tetragonal intermetallic CaMgNiGa$_2$ in P4/mmm, at 3 GPa
functional: DFT-LDA
average volume per atom: 18.2 Å³ per atom

rhombohedral intermetallic Co$_3$Pd$_2$ in R-3m, spins ferromagnetic
functional: DFT (r2SCAN)
average volume per atom: 12.7 Å³ per atom

NbW2Al5 in P4/mmm
functional: DFT (r2SCAN)
average volume per atom: 15.4 Å³ per atom

Sn in Fm-3m
functional: DFT (r2SCAN)
remark: doubtful: the k-mesh, or the interpolation on it, may be too coarse
average volume per atom: 27.4 Å³ per atom
lab value: Sn (I41/amd): volume = 27.05 Å³/atom (diffraction)

trigonal Hf$_2$Zr$_2$NbS$_{10}$ (hafnium zirconium niobium sulfide) in P3m1, +1% biaxial strain in the (0001) plane
functional: r2SCAN+D3(BJ)
average volume per atom: 22.1 Å³ per atom

orthorhombic Al3 As3 Ga4 P4 in Imm2
functional: hybrid DFT (HSE06)
average volume per atom: 21.5 Å³ per atom

rhombohedral Sn$_2$Zn$_5$S$_7$ (tin zinc sulfide) in R3m
functional: DFT (PBEsol)
average volume per atom: 21.8 Å³ per atom

Pt2AuCu2Pd3 in C2/m, +3.6% uniaxial strain along [010]
functional: SevenNet-l3i5 (machine-learned potential)
average volume per atom: 15.2 Å³ per atom